Computed values

optB86b-vdW gives CdGeSe3 in R3m (remark: doubtful: it includes the strain energy of another functional's geometry) a formation energy from the elements of -0.19 eV atom⁻¹.
PBE predicts that SnGeSi in P3m1 has an a of 4.224 Å and a cell length c of 20.64 Å.
PBEsol gives a (10$\bar{1}$1)-oriented surface of K$_3$P (tripotassium phosphide) in No. 194 (8.9 Å film) a conduction band minimum below the vacuum level of 2.12 eV.
PBE gives Al$_6$As$_5$P in No. 157 a bulk modulus B of 70 GPa.
HSE06@PBE predicts that AsIr$_2$S$_2$Sb(001) surface in No. 4 (17.7 Å film) has an ionization energy of 5.39 eV.
TPSS predicts that a carbon dopant on a nitrogen site ($\mathrm{C_{N}}$) (next to 2 Hf and 4 Zr) in Hf$_3$N$_4$Zr in No. 123 (1 in 16) has an electronic density of states near the Fermi level (within about 0.4 eV) of 0.297 states/eV per atom.
r²SCAN predicts that a neutral vacancy on the yttrium sublattice ($\mathrm{V_{Y}}$) (site 1 of 2) in NbO$_8$TaY$_2$ in No. 5 (24-atom cell, from the pure elements) has an energy of formation of 15.74 eV.
PBEsol gives CHf$_3$N$_3$Zr in No. 25 an electronic density of states near the Fermi level (within about 0.4 eV) of 0.287 states/eV per atom.
PBE predicts that a 2D form of HfS$_2$TaTe$_2$ in No. 10 (1 layer) (remark: doubtful: it includes the strain energy of another functional's geometry) has a formation energy from the elements of -0.92 eV atom⁻¹.
LDA gives a bismuth dopant on a germanium site ($\mathrm{Bi_{Ge}}$) in Ge$_3$N$_4$ (trigermanium tetranitride) in No. 220 (8.33% Bi) (remark: doubtful) a total magnetic moment per cell of 0.110 μ_B and a max. atomic spin moment m$_s$ of 0.019 μ_B.
GFN1-xTB (tight binding) gives GeSi4C4Sn in P3m1 an electronic density of states near the Fermi level (within about 0.4 eV) of 0.149 states/eV per atom.
LDA gives tetragonal moly disilicide(100) surface (8.0 Å film) an electronic density of states near the Fermi level (within about 0.2 eV) of 0.576 states/eV per atom.
PBE predicts that CuGaSSe(11$\bar{2}$0) surface in No. 156 (7.7 Å film) has a conduction band minimum below the vacuum level of 4.38 eV.
revTPSS predicts that AlCInTe(11$\bar{2}$0) surface in No. 160 (7.7 Å film) has a theoretical E$_g$^dir of 1.188 eV.
SCAN predicts that a silicon dopant on a phosphorus site ($\mathrm{Si_{P}}$) in F$_3$PY$_2$ in No. 65 (1 in 4) has a total magnetic moment per cell of 1 μ_B and a max. atomic spin moment m$_s$ of 0.223 μ_B.
PBE gives Ga$_2$InO$_6$Sc(10$\bar{1}$0) surface in No. 164 (8.6 Å film) (remark: doubtful: it includes the strain energy of another functional's geometry) a surface energy σ of 0.88 J m⁻².
PBEsol gives rock-salt lithium chloride(001) surface in No. 225 (15.4 Å film) an ionization energy of 7.04 eV.
PBE+D3 predicts that a gallium dopant on an aluminum site ($\mathrm{Ga_{Al}}$) (next to 1 As and 3 P) in Al$_2$AsP in No. 160 (1 in 14) has a ΔE$_{sub}$ of 0.38 eV.
PBE predicts that FeNbZn$_2$ in No. 123 has a magnetization M of 0.61 μB/atom.
PBEsol gives AgPSTe in No. 9 a formation energy from the elements of 0.00 eV atom⁻¹.
PBEsol predicts that a (11$\bar{2}$0)-oriented surface of ScAlO$_3$ (scandium orthoaluminate) in No. 161 (7.6 Å film) has a conduction band minimum below the vacuum level of 2.89 eV.
PBE gives a neutral vacancy on the nickel sublattice ($\mathrm{V_{Ni}}$) in NiPdSi$_2$ in No. 31 (32-atom cell, from the pure elements) an energy of formation of 1.90 eV.
PBEsol predicts that a niobium dopant on a chromium site ($\mathrm{Nb_{Cr}}$) in MgCrO$_4$ (magnesium chromate(VI)) in No. 63 (25% Nb) has a total magnetic moment per cell of 1 μ_B and a max. atomic spin moment m$_s$ of 0.180 μ_B.
r²SCAN gives a tungsten dopant on a molybdenum site ($\mathrm{W_{Mo}}$) (next to 2 S, 1 Se and 3 Te) in a sheet of Mo$_4$S$_3$SeTe$_4$ (1 in 16) (remark: doubtful: it includes the strain energy of another functional's geometry) a ΔE$_{sub}$ of 0.46 eV.
HSE06 gives a lead dopant on an aluminum site ($\mathrm{Pb_{Al}}$) in AlGa$_3$N$_2$P$_2$ in No. 156 (1 in 4) a total magnetic moment per cell of 1 μ_B and a max. atomic spin moment m$_s$ of 0.151 μ_B.
HSE06 gives a (110)-oriented surface of CaB$_6$ (calcium boride) in No. 221 (14.7 Å film) a work function φ of 5.11 eV. In the lab, CaB6 (Pm-3m) shows a work function of 2.86 eV (thermionic emission).
PBE gives a neutral vacancy on the antimony sublattice ($\mathrm{V_{Sb}}$) (site 2 of 2) in Al$_2$AsGa$_2$PSb$_2$ in No. 6 (32-atom cell) (remark: doubtful) a total magnetic moment per cell of 0.162 μ_B and a max. atomic spin moment m$_s$ of 0.010 μ_B.
PBEsol predicts that the (11-20) surface of KNaI2 in R-3m (4.7 Å film) has a mean nearest-neighbour distance of 3.106 Å, a geometric slab thickness excluding atomic radii of 2.534 Å and a shortest interatomic contact of 3.020 Å.
WC predicts that GaN (gallium mononitride) has a theoretical width of the largest electronic gap close to E$_F$ of 1.751 eV and a theoretical highest occupied to lowest unoccupied eigenvalue gap of 1.751 eV. Experiment gives GaN (P63mc) a band gap of 3.42 eV (wurtzite, 300 K).
HSE06@PBE predicts that MgO$_4$Zn$_3$(11$\bar{2}$0) surface in No. 156 (6.5 Å film) has a theoretical bandgap energy of 3.56 eV. Experiment gives Mg0.25Zn0.75O (alloy, wurtzite, P63mc) a band gap of 3.8 eV (film, 300 K, optical absorption).
optB88-vdW predicts that a sheet of 1T-NbS2 in P-3m1 (1 layer) has a work function φ of 5.53 eV.
PBEsol gives GeO$_6$Si$_2$ in No. 21 a crystal density of 2.830 g cm⁻³, a mean nearest-neighbour distance of 1.630 Å, an a of 5.143 Å, a unit-cell edge length b of 9.048 Å, a cell length c of 5.670 Å and a mean Si–neighbor distance (4 nearest neighbors) of 1.618 Å.